DFT results

Within PBE, Ag₂NiSn [#6] ((001) in-plane biaxial strain of +1.2%) is found to have a V/N of 18 Å^3/atom. Within PBEsol, hafnium zirconate [#115] (uniaxially strained by -0.8% along [110]) is found to have a lowest Γ-point phonon frequency excluding acoustic modes (imaginary reported as negative) of 101.5 cm-1, a direction-averaged optical dielectric constant of 5.363 and a long-wavelength refractive index n_∞ averaged over polarisation directions of 2.316. Within CHGNet 0.3.0 (machine-learned potential), CNNbZr [#123] (-1.5% strain along [001], no Poisson relaxation) is found to have a strain energy of 3.527 meV per atom and a uniaxial stress (tension positive) of -6.930 GPa. MgZn2O3 [Cm] (+1% uniaxial strain along [010]) was studied in PBE, where its effective mass of electrons equals 0.22 m0. Within LDA, CuGeO2 [P4/nmm] is found to have a V/N of 13 Å^3/atom. In2AlAs3 [I-4m2] (-3.6% biaxial strain in the (110) plane, other dimensions held) was studied in r2SCAN, where its strain energy equals 33.16 meV per atom and its ⟨σ_∥⟩ (tension positive) equals -6.005 GPa. Sn2GeSi3N8 [Pm] was studied in SevenNet-0 (machine-learned potential), where its lowest Γ-point phonon frequency excluding acoustic modes (imaginary reported as negative) equals 82.76 cm-1. CGeSi₆ [#8] was studied in PET-MAD-S 1.6 (machine-learned potential), where its V/N equals 18 Å^3/atom. Cd₅Se₆Zn [#146] was studied in PBE, where its D_calc equals 5.325 g/cm³, its mean nearest-neighbour distance equals 2.599 angstrom, its unit cell dimension a equals 7.491 angstrom, its c lattice constant equals 21.20 angstrom and its ⟨d_NN⟩ (Cd site, 4-fold coordination) equals 2.679 angstrom. Within PBE, Co₆Ge₂Tb₃ [#229] is found to have a V/N of 16 Å^3/atom. CoFe₃Ni₅Pt₃ [#47] was studied in r2SCAN (remark: doubtful: it includes the strain energy of another functional's geometry), where its heat of formation equals -0.2 eV atom⁻¹. Mo₄TaTi [#10] was studied in r2SCAN, where its min. Ti–1NN distance equals 2.730 angstrom and its longest Ti–neighbour distance in the first coordination sphere equals 3.146 angstrom. Hf₃N₇Zr₄ [#12] ((001) in-plane biaxial strain of +2%) was studied in MACE-MPA-0 (machine-learned potential), where its strain energy equals 12.39 meV per atom and its ⟨σ_∥⟩ (tension positive) equals 8.136 GPa. AuNi₂Sn [#225] was studied in revPBE, where its electronic density of states near the Fermi level (within about 0.2 eV) equals 0.599 states/eV per atom and its avg. Fermi velocity v_F equals 5.947 10⁵ m/s. Within PBE, CoMoRuTi₃ [#99] ((001) in-plane biaxial strain of -0.5%) is found to have a lattice strain perpendicular to the (001) planes of 0.351 %. Within Tersoff (force field), 33R-carborundum (uniaxially strained by -0.5% along [1-100]) is found to have a V/N of 10 Å^3/atom. When unstrained SiC (P3m1) is measured, the volume is 10.33 Å³/atom (diffraction). GaInN₅Sc₃ [#160] was studied in PBE, where its effective mass of electrons equals 0.54 m0. Within r2SCAN+rVV10, Na2Cu4S3 [C2/m] (+1.2% biaxial strain in the (010) plane) (remark: doubtful: the gap is so narrow that the bands may be crossed or inverted) is found to have a calculated band gap E_g of 0.0 eV. InN₄Sc₂Y [#160] was studied in PET-MAD-S 1.6 (machine-learned potential), where its elastic constant C44 equals 102.9 GPa. Within PBEsol, Au₂Ba₂CS [#187] is found to have a heat of formation of -0.2 eV atom⁻¹. C₃Si₃Sn₂ [#8] was studied in SCAN, where its electronic density of states near the Fermi level (within about 0.2 eV) equals 0.099 states/eV per atom. Within PBE, GaInTe₂ [#23] (under biaxial strain of -4.5% in the (001) plane, other dimensions fixed) is found to have a strain energy of 25.90 meV per atom and a ⟨σ_∥⟩ (tension positive) of -3.397 GPa. Within SevenNet-l3i5 (machine-learned potential), yellow-phase caesium lead iodide is found to have a V/N of 49 Å^3/atom. When it is measured, the volume is 44.51 Å³/atom (295 K, diffraction). Cr2MoO9 [P4/mmm] (at 2.5 GPa) was studied in PBEsol, where its V/N equals 12 Å^3/atom.